NaPt (P-6m2) by PBE -> volume 17.1 Å3/atom
Ni₂PdSb₃Te (P3m1, trigonal) by r²SCAN -> volume 20.4 Å3/atom
KLiBi₂O₆ (R3, rhombohedral) by HSE06+D3 -> volume 16.0 Å3/atom
perovskite LaErO₃ by r²SCAN -> volume 14.9 Å3/atom; vs experimental value: volume 15.00 Å³/atom (diffraction)
Cs₂HgF₄ (I4/mmm, tetragonal) by r²SCAN -> volume 22.5 Å3/atom
Rb₆B₁₆N₁₆Te₃ (P312, trigonal) by r²SCAN -> volume 19.9 Å3/atom
Ca₂YNi₂ (R3̄, rhombohedral) by r²SCAN -> volume 24.2 Å3/atom
Ba₂IrI₂ (P3̄m1, trigonal) by vdW-DF-cx -> volume 41.4 Å3/atom
Cs₄LiTiO₄ (I4̄, tetragonal) by PBE -> volume 46.3 Å3/atom
1T-LiTiS2 (P-3m1) by PBE -> volume 15.9 Å3/atom; vs experimental value: volume 16.03 Å³/atom (diffraction)
BaZnSi (P63/mmc) by r²SCAN -> volume 26.9 Å3/atom; vs experimental value: volume 26.90 Å³/atom (diffraction)
SrSbF₅ (Pbcm, orthorhombic) by r²SCAN -> volume 15.5 Å3/atom; vs experimental value: volume 15.55 Å³/atom (diffraction)
Ca3GaN3 (P63/m) by r²SCAN -> volume 16.0 Å3/atom
ilmenite NaBiO₃ by r2SCAN+rVV10 -> volume 14.1 Å3/atom; vs experimental value: volume 14.30 Å³/atom (diffraction)
BaSr₃ZnF₁₀ (I4mm, tetragonal) by r²SCAN -> volume 15.1 Å3/atom
CaPtAl (Pnma, orthorhombic) by r²SCAN -> volume 19.9 Å3/atom; vs experimental value: volume 19.82 Å³/atom (293 K, diffraction)